Computed values

MACE-MPA-0 (machine-learned potential) predicts that a neutral B-on-As antisite in BAs (space group I-4m2) (under -0.8% of biaxial strain in the (001) plane, 32-atom cell, B-rich) has an energy of formation of 1.52 eV.
GGA-PBE predicts that Rb3KH4 (space group Pm-3m, no. 221) has a speed of sound (longitudinal, polycrystalline) of 3.337 km s⁻¹, a polycrystalline transverse sound velocity of 2.033 km s⁻¹ and an elastic Debye temperature θD of 223.3 K.
PBEsol+D3(BJ) gives GaAlIn6N8 (space group Pm, no. 6) (remark: doubtful: it includes the strain energy of another functional's geometry) a ΔE_mix vs. Pm In3GaN4 and Pm In3AlN4 of 0.432 meV/atom.
DFT-LDA predicts that an arsenic-for-selenium substitution in SnSSe (space group P63mc, no. 186) (+0.75% biaxial strain in the (0001) plane (indexed on the ordered cell), 1 in 8) (remark: doubtful: it includes the strain energy of another functional's geometry) has a substitution energy of 1.66 eV.
WC gives a neutral interstitial xenon atom in Ge3Si5 (space group Pm, no. 6) (Ge-rich limit, 32-atom supercell) (remark: doubtful: it includes the strain energy of another functional's geometry) an energy of formation of 6.25 eV.
As measured, GaSe (P-6m2) has an ionisation energy of 5.4 eV (ultraviolet photoemission in ultrahigh vacuum). HSE06@PBE gives an ultrathin sheet of 2H epsilon-GaSe (1 ML) an ionization potential of 6.28 eV.
r2SCAN meta-GGA predicts that an ultrathin sheet of Ge2SSe (space group P21/m, no. 11) (3-layer stack) (remark: doubtful) has a conduction-band effective mass of 1.89 m_0.
PBE+D3(BJ) predicts that GaIn3Se2S2 (space group P3m1, no. 156) has a unit-cell parameter a of 3.879 Å and a cell length c of 16.26 Å.
HSE06 hybrid DFT predicts that a (110) film of HfCoSi (about 8 Å thick (on the ordered crystal's own axes), with Pt for the outermost Co) has a calculated E_gap of 0.00 eV.
SCAN predicts that the ε-FeSi (001) surface (space group P213, no. 198) (4.5 Å slab) (remark: doubtful: it includes the strain energy of another functional's geometry) has a specific surface energy of 2.42 J/m^2.
GGA-PBE gives the (100) surface of IrCo2Pt (space group I-4m2) (7.3 Å film) (remark: doubtful: it includes the strain energy of another functional's geometry) a specific surface energy of 2.64 J/m^2.
DFT-LDA gives the Ti2CN (11-20) surface (space group R-3m, no. 166) (8.9 Å slab) a work function Φ of 3.96 eV.
MS2 gives the GaIn3P2As2 (010) surface (space group Cm, no. 8) (8.3 Å slab) (remark: doubtful: it includes the strain energy of another functional's geometry) a specific surface energy of 0.63 J/m^2.
PET-MAD-S 1.6 (machine-learned potential) gives the scheelite-type WPbO4 (001) surface (space group I41/a, no. 88) (8.9 Å slab) a specific surface energy of 0.38 J/m^2.
GGA-PBEsol gives a carbon-for-nitrogen substitution in Re2N (space group P63/mmc, no. 194) (1 out of 8) a substitution energy of -0.10 eV.
PBE+D3 predicts that a sulfur-for-selenium substitution (site 2 of 3) in BiSb3Se3Te3 (space group Cm, no. 8) (1 out of 9) (remark: doubtful: it includes the strain energy of another functional's geometry) has a substitution energy of 0.04 eV.
GGA-PBE predicts that a neutral vacancy on the thallium sublattice (7-fold site) in Tl3Cl2I (space group P-6m2, no. 187) (24 atoms per supercell) has an average outward displacement of the defect's nearest neighbors of 0.000 Å and a largest atomic shift in the host crystal of 0.591 Å.
GGA-PBE gives Cu2LiNaO2 (space group Immm, no. 71) (remark: doubtful: it includes the strain energy of another functional's geometry) an E_f of -1.04 eV atom⁻¹.
GGA-PBE gives Mn (space group Fm-3m, no. 225) (remark: doubtful) a density of states within about 0.4 eV of the Fermi energy of 1.493 states/eV per atom.
GGA-PBEsol predicts that a (110) film of CuZnO2 (about 8 Å thick ({110} on the underlying tetragonal axes), with Mg for the outermost Cu) has a total magnetic moment per atom of 0.12 μB per atom.
PBE+U predicts that a neutral O vacancy in cubic SrTiO3 (space group Pm-3m) (40-atom cell) (remark: doubtful: the moment doesn't fit the electron count, so bands are partly filled on this k-mesh) has a M_tot per cell of 1.263 μ_B and a maximum local spin moment of 0.250 μ_B.
GGA-PBE gives NbSiC2 (space group P63mc, no. 186) a density of states within about 0.4 eV of the Fermi energy of 0.395 states/eV per atom.
PET-OMat-S (machine-learned potential) predicts that the GeSiN2O (010) surface (space group Cm, no. 8) (7.5 Å slab) has a specific surface energy of 1.83 J/m^2.
GGA-PBEsol gives a neutral F interstitial in Ga2InN3 (space group P-3m1) (24-atom cell, from the pure elements) an energy of formation of 1.77 eV.